Computed values

Formula	Space group	Case	Theory	Atomic volume [Å³ per atom]	experiment
C2 Mo1 Nb1	Pmm2, #25	-	GGA-PBEsol	10.7	-
Mg2 O8 Pd3	P6₃mc, #186	-	GGA-PBEsol	11.0	-
Al2 As1 Ga1 P2	P3m1, #156	-	MS2	21.3	-
Ni2InSb	Pmn21	-3% uniaxial strain along [010]	PET-MAD-S 1.6 (machine-learned potential)	16.3	-
Ni3 Si1	Pm-3m, #221	(001) plane strained biaxially by +2%	GGA-PBEsol	10.6	-
ordered Sb₂S₁.₅Te₁.₅	C2/m, #12	(001) plane strained biaxially by +2%	r2SCAN+D3(BJ)	30.0	-
C4 Ge1 Pb5	R3m, #160	pressure: 0.5 GPa	MACE-MPA-0 (machine-learned potential)	20.9	-
ordered GeS₀.₄Se₀.₆	C2/m, #12	pressure: 1 GPa	MACE-MPA-0 (machine-learned potential)	21.4	-
Ge6 Hf1 Ta2	C222, #21	(100) plane strained biaxially by -3%	PET-MAD-S 1.6 (machine-learned potential)	15.7	-
In1 Sb1	-	under uniaxial strain of +0.5% in the [001] direction	GGA-PBE	36.6	unstrained In1 Sb1 (F-43m): volume 34.12 Å³/atom (diffraction)
RuNiSi4	R-3m	at 3 GPa	r²SCAN	13.7	-
C1 O6 Si2	C2, #5	under uniaxial strain of +1% in the [010] direction	GGA-PBE	10.7	-
CdAg2Sn	Fm-3m	-	SevenNet-l3i5 (machine-learned potential)	21.0	-
Ag3 P1 S3	R3c, #161	-	r²SCAN	21.1	-
Cu2 La1	P6/mmm, #191	-	GGA-PBE	21.3	volume 20.76 Å³/atom (diffraction)
YGaSc2Al2N6	C2	at 6 GPa	GGA-PBE	10.6	-